We ran r2SCANh on alpha-Mg₂SiO₄ and found that its calculated least direct gap is 6.62 eV. Measurements on it find a band gap of 8.8 eV (forsterite).
We ran vdW-DF3-opt2 on CsInCl₃ (space group I4/m) and found that its calculated least direct gap is 1.87 eV. As measured, CsInCl3 (I4/m) has an optical gap of 2.9 eV (charge-ordered distorted double perovskite, 300 K, optical absorbance in diamond anvil cell).
We ran LDA on diopside (CaMgSi₂O₆) (space group C2/c) and found that its calculated least direct gap is 5.32 eV.
When chalcopyrite CdGeP₂ (space group I4̄2d) is calculated with RPBE, the calculated least direct gap is 0.56 eV. Measurements on it find a band gap of 1.8 eV (0 K).
We ran LC-ωPBE on LiEuPSe4 (space group Ama2) (on the r2SCAN+rVV10 structure) and found that its calculated least direct gap is 6.33 eV. In the lab, it shows an optical gap of 2.0 eV (at an unstated temperature).
We ran HSE06, corrected for spin-orbit coupling on Tl3CuNb2Se12 (space group P21/c) (remark: it relaxed far from the starting structure) and found that its calculated least direct gap is 1.74 eV.
When NaGe₃P₃ (space group Pmc2₁) is calculated with r2SCAN+rVV10, the calculated least direct gap is 1.66 eV.
When beta-SrCN2 (space group R-3m) (on the r2SCAN structure) is calculated with PBEsol-1/2, the calculated least direct gap is 6.04 eV.
When In₆S₇ (space group P2₁/m) (at the r2SCAN geometry) is calculated with HISS, the calculated least direct gap is 0.99 eV. Experiment gives it a band gap of 0.93 eV (optical band-edge spectroscopy).
We ran revPBE on half-Heusler ZrCoSb and found that its calculated least direct gap is 1.73 eV.
We ran HSE06 on cotunnite (PbCl2) (space group Pnma) and found that its calculated least direct gap is 4.99 eV. Measurements on it find a band gap of 4.86 eV (orthorhombic, 5 K, from n=1 and n=2 excitons, assumed hydrogenic, exciton series).
When Li₂SiO₃ (space group Cmc2₁) (at the r2SCAN geometry) is calculated with QSGW with the vertex, the calculated least direct gap is 10.08 eV.